{"compound": "BiCl6In2Rb", "space_group": "R3, no. 146", "method": "DFT-HSE06", "computed band-gap energy [eV]": 3.85}
{"compound": "2H delafossite AgAlO2", "expt.": "AgAlO2 (Pna21): band gap 2.8 eV (powder)", "method": "PBE0", "computed band-gap energy [eV]": 3.72}